Computed values

IrSiSe (P2₁/c)
functional: r2SCAN+rVV10
volume: 17.2 Å³/atom

Na2LaAg(BO3)2 (P21/c)
functional: HSE
volume: 13.1 Å³/atom

MgNiO₃ (R3̄)
functional: r2SCAN+U
volume: 9.3 Å³/atom

cesium trichlorostannate (CsSnCl₃) (I23)
functional: r2SCAN+rVV10
volume: 34.0 Å³/atom
experimental value: CsSnCl3 (Pm-3m): volume = 33.35 Å³/atom (diffraction)

CaMgMn₂O₄ (Pc)
functional: r²SCAN
volume: 13.6 Å³/atom

LaRh₄Sn₃Sb₉ (R3)
functional: r2SCAN+rVV10
volume: 23.7 Å³/atom

NiZnGa2 (P42/mnm)
functional: r²SCAN
volume: 15.1 Å³/atom

La₄NdRu₄As₂P₂O₆ (I4/mmm)
functional: r²SCAN
volume: 17.8 Å³/atom

HfZrN2 (P4/mmm)
functional: r²SCAN
volume: 11.8 Å³/atom

half-Heusler TiPtSb
functional: LDA
volume: 19.3 Å³/atom

HoNiP (P6₃/mmc)
functional: r²SCAN
volume: 16.5 Å³/atom

InGa₂Se₄ (Cc)
functional: r2SCAN+rVV10
volume: 26.9 Å³/atom

K₂InGaS₄ (C2/c)
functional: r²SCAN
volume: 26.7 Å³/atom

TiNbCN (R3m)
functional: r²SCAN
volume: 10.4 Å³/atom

ordered Cd₀.₂₅Zn₀.₇₅Se (I4̄2m)
functional: r2SCAN+rVV10
volume: 23.8 Å³/atom

RhSn (P6/mmm)
functional: r²SCAN
volume: 19.4 Å³/atom
experimental value: RhSn (P213): volume = 16.90 Å³/atom (diffraction)

PbLuBi₃Si₃O₁₃ (P6₃)
functional: r²SCAN
volume: 13.6 Å³/atom

MnCoAl₂ (P4/mmm)
functional: r²SCAN
volume: 12.4 Å³/atom

MgAl₃ON₃ (Pmn2₁)
functional: HSE
volume: 10.8 Å³/atom

hafnium monosilicide (HfSi) (F4̄3m)
functional: HSEsol
volume: 27.3 Å³/atom
experimental value: HfSi (Pnma): volume = 16.97 Å³/atom (diffraction)

Cs₂PbSbF (R3m)
functional: r2SCAN+rVV10
volume: 35.8 Å³/atom

Sc₆Ti₂O₁₃ (Amm2)
functional: r²SCAN
volume: 12.7 Å³/atom

Zr₇N₆H₂ (P6₃/mmc)
functional: r²SCAN
volume: 11.4 Å³/atom

Y₃InAs₄ (Pm3̄m)
functional: r²SCAN
volume: 24.6 Å³/atom